orthorhombic CdCl₄Tl₂ (Cmce) / HSE06 / calculated band gap 3.87 eV
orthorhombic barium cerate (Pnma) / HSE06 / calculated band gap 4.13 eV; vs experiment: band gap 4.1 eV (optical absorption)
monoclinic Cl₂O₇Ta₂Y₂ (C2/m) / GW (G₀W₀@r²SCAN) / calculated band gap 5.22 eV
chalcopyrite copper gallium disulfide / HSE06+D3 / calculated band gap 2.34 eV; vs experiment: band gap 2.48 eV (chalcopyrite, polycrystal, 300 K, direct, photoacoustic spectroscopy)
orthorhombic Cu₄Ni₄PTh₂ (Amm2) / r2SCAN / calculated band gap 0.00 eV
NiAs-type MgPo (P63/mmc) / HSE06 / calculated band gap 0.92 eV
tetragonal BaF₄Tl₂ (I4/mmm) / DD-RSH-CAM with spin-orbit coupling / calculated band gap 4.83 eV
orthorhombic Ba₂P₂Zn (Ibam) / r²SCAN+rVV10 / calculated band gap 0.85 eV
tetragonal N₅Ti₈ (P-4m2) / r2SCAN / calculated band gap 0.00 eV
Li2MgCl4 (Cmmm) / r2SCAN / calculated band gap 6.72 eV
zincblende aluminium phosphide / HSE06 / calculated band gap 2.29 eV; vs experiment: band gap 2.5 eV (4 K, excitonic edge of the indirect gap)
InTiSBr5 (P2/m), start: r²SCAN / GW (G₀W₀@r²SCAN) / calculated band gap 3.22 eV
tetragonal AlIrLa (P4/nmm) / r2SCAN / calculated band gap 0.00 eV
cubic CeTh₃ (Pm-3m) / PBE / calculated band gap 0.00 eV
trigonal F₇HgKSn (P-31c) / r2SCAN / calculated band gap 2.64 eV
rhombohedral C₃Hf₄MoN₂ (R-3m) / r2SCAN / calculated band gap 0.00 eV
trigonal BaMg₂P₂ (P-3m1) / HSE06 / calculated band gap 1.79 eV
monoclinic La₂Ni₂Zn (C2/c) / r2SCAN / calculated band gap 0.00 eV
tetragonal CsPYb (P4/nmm) / HSE06 / calculated band gap 1.28 eV
BaIr2Si2 (I4/mmm) / PBE / calculated band gap 0.00 eV
rhombohedral CsS₂Sm (R-3m) / HSE06 (remark: 4f levels left out) / calculated band gap 2.91 eV
Nd2PO2Cl (P21/m) / r2SCAN (remark: 4f levels left out) / calculated band gap 0.00 eV
cubic MgPd₂Zn (Fm-3m) / r2SCAN / calculated band gap 0.00 eV
trigonal FO₂Pa (P-3m1) / PBE / calculated band gap 3.18 eV